Compound, Symmetry, experimental value, Method, Remark, Compression modulus [GPa]
Ti3Mn2Pd, P4/mmm, -, DFT (PBEsol), -, 191
PdCoO2 delafossite, -, "bulk modulus 224 GPa (3-layer polytype, powder, high-pressure XRD to 10 GPa)", DFT (PBEsol), -, 233
ZnRhIn2, P4/mmm, -, SevenNet-0 (machine-learned potential), -, 100
tetragonal BaMnSb, P4/nmm, -, DFT (r2SCAN), not the ground state, 39
trigonal CdHg3Zn2Te6, P3m1, -, PET-MAD-S 1.6 (machine-learned potential), -, 41
trigonal SrAl2H2, P-3m1, -, PET-OMAD-S (machine-learned potential), -, 42
CdHg2ZnTe4, P-4m2, -, DFT (LDA), -, 48
hexagonal Ca3SeC3, P-6m2, -, rev-vdW-DF2, -, 62
cubic LiHfIrSi, F-43m, -, DFT (PBEsol), -, 178
trigonal La2Ag2SiZn, P3m1, -, PET-OMat-S (machine-learned potential), -, 62
monoclinic LuWN3, P2_1/m, -, DFT (r2SCAN), -, 87
monoclinic TaNb2Mo3Al2, C2, -, SevenNet-l3i5 (machine-learned potential), -, 186
Hf2TaMoS4Se4, C2/m, -, rVV10, not the ground state, 33
Zr2SeS, Imma, -, PET-OMAD-S (machine-learned potential), -, 100
Sb2Te2Se, Immm, "Sb2Te2Se (R-3m): bulk modulus 44 GPa (powder, high-pressure X-ray diffraction)", DFT (PBEsol), -, 39
cubic YSn3Sb4, Pm-3m, -, DFT (PBEsol), -, 59
orthorhombic Cd2Zn2S3Se, Cmm2, -, BEEF-vdW, -, 55
SrYSi2, Amm2, -, DFT (PBEsol), -, 65
orthorhombic Ti5Mo3, Pmm2, -, EAM (force field), -, 156
Au2AgPd3In2, C222, -, DFT (PBEsol), -, 151
tetragonal Cs2PbCl4Br2, I4/mmm, -, DFT (LDA), -, 20
orthorhombic AuCuSb2, Amm2, -, PET-OMat-S (machine-learned potential), -, 65
M-type lutetium tantalate, -, -, PET-OMAD-S (machine-learned potential), -, 138
tetragonal Cd4S2SeTe, I-42m, -, DFT (PBEsol), -, 53